Crystal  Space group  System  Method  V/N [A^3/atom]  measured
Al$_5$GaP$_3$Sb$_3$  Pmm2  -  r²SCAN  25  -
ScZn3GaSe6  No. 160  -  LDA  23  -
Co$_2$NbSi$_2$  I4/mmm  -  LDA  12  -
Al$_6$CuGaLa$_2$  P4mm  -  r²SCAN  20  -
Ta2Pt  I4/mcm  -  MS-PBEl  17  -
LaAgCdAs2  P3m1  -  r²SCAN  24  -
ordered Cs$_{0.5}$K$_{0.5}$HS  Pm  under biaxial strain of -2% in the (100) plane  GGA-PBEsol  26  -
GaO$_6$Y$_3$  R3  -  r²SCAN  13  -
Co$_2$LaMn$_2$P$_4$Y  C222  -  GGA-PBEsol  14  -
Ir$_2$VZn  P4/mmm  at 2 GPa  AM05  13  -
Mo$_2$Ti$_3$Zn  P4/mmm  -  TPSS  16  -
Mo$_4$Pt$_3$Rh  Amm2  -  r²SCAN  15  -
La$_4$O$_4$Pb$_3$Si  I4mm  -  r²SCAN  23  -
InSn2Te3  P-3m1  -  GGA-PBEsol  30  -
Ga2B3As3Sb2  Imm2  at 16 GPa  PET-MAD-S 1.6 (machine-learned potential)  16  -
BrN$_3$Na$_2$  P4/mbm  -  mBEEF  17  -
Cd$_5$MgS$_4$Se$_2$  P$\bar{3}$m1  -  PET-OMAD-S (machine-learned potential)  20  -
ordered VTa$_{0.5}$Nb$_{0.5}$C$_2$  Pmmm  -  PET-OMAD-S (machine-learned potential)  10  -
Be$_2$OTe  Cm  -  r²SCAN  17  -
Ca$_2$SnTe$_3$  C2/m  -  GGA-PBEsol  31  -
L12 MnNi$_3$  -  -1% strain applied along the [110] axis  optB88-vdW  11  unstrained MnNi3 (Pm-3m): volume 11.60 Å³/atom (diffraction)
CSiTi$_2$  R3m  -  vdW-DF2  14  -
B$_3$PSb$_2$  P3m1  -  PET-OMat-S+D3(BJ) (machine-learned potential)  16  -
ordered In$_2$Sb$_{0.5}$As$_{2.5}$  Imm2  -  HSE06  30  -